DFT results

Compound  Space group  Case  Functional  Remark  Computed energy gap [eV]  experimental value
Zr3HfO8  P4/mmm  pressurized to 6 GPa  HSE06@PBE  -  5.43  -
Ca4Bi2O  I4/mmm  -  LDA  -  0.65  -
Pt3TeSSe4  -  freestanding sheet, εxx = +1.6%, other strain components zero, x ∥ shortest lattice vector  HSE06@PBE  -  1.73  -
MgO2  Pa-3  -  RPBE  -  3.75  MgO2 (Pa-3): optical gap = 4.41 eV (nanostructure, UV-Vis absorption)
InAlN2  P3m1  +2% (0001) biaxial strain, out-of-plane dimension fixed  HSEsol  -  1.83  Al0.5In0.5N (alloy, wurtzite, P63mc): optical gap = 2.56 eV (film, sputtered on sapphire, degenerate n-type 10^20-10^21 cm-3, Burstein-Moss shifted)
TiSiO4 (titanium orthosilicate)  F-43m  -  PBEsol+U  -  4.23  -
Ni2AsBr  P-4m2  +3.6% [100] uniaxial strain  AM05+U  doubtful: so small a gap may close between the k-points  0.07  -
Mn6ZnSnC2  P4/mmm  -  PBEsol  -  0.00  -
rutile zinc fluoride  -  -  GW (G0W0 from PBE)  -  6.87  band gap = 7.0 eV
Cd3HgS2Se2  Pmm2  -0.75% biaxial strain in the (100) plane  B3LYP  -  1.59  -
GaAl2As3  I-4m2  +2% [001] uniaxial strain  PBE  -  1.24  -
CoIn2  C2/c  -  PBEsol  -  0.00  -
GeS2  I-42d  +1% uniaxial strain along [110]  HSE06@PBE  -  3.60  unstrained GeS2 (phase not stated): band gap = 3.4 eV
CoZr3Ni2Si3  P3m1  -3% biaxial strain in the (0001) plane  r²SCAN  -  0.00  -
MgCdZn2O4  Pm  +1.6% (001) biaxial strain, out-of-plane dimension fixed  HSE06@PBE  -  2.20  -
GeSnSe4  -  freestanding sheet, with the lattice vectors of ZrSnSe4  HSE06  -  0.84  -
SnGeSi2O8  Pm  +1.5% biaxial strain in the (001) plane  HSE06@PBE  -  4.04  -
NaFeO2  C2/m  +2.4% biaxial strain in the (100) plane  PW91+U  -  1.92  -
ZrSnS2Se2  P-3m1  -  LAK  -  0.82  -
Sc5Ru3  P63/mcm  -  LDA (VWN)  -  0.00  -
LaAgV2O6  P4/mmm  at 4 GPa  PBE  -  0.00  -
Mg3Zn4S3Se4  Imm2  (001)-plane biaxial strain: -3%  vdW-DF-cx  -  1.93  -
zinc-blende ZnO  -  pressurized to 3 GPa  GW (G0W0 from PBE)  -  1.72  ZnO (zinc blende, F-43m) at ambient pressure: band gap = 3.27 eV
Si2CSn  Pmm2  pressurized to 2.5 GPa  PBEsol  -  0.00  -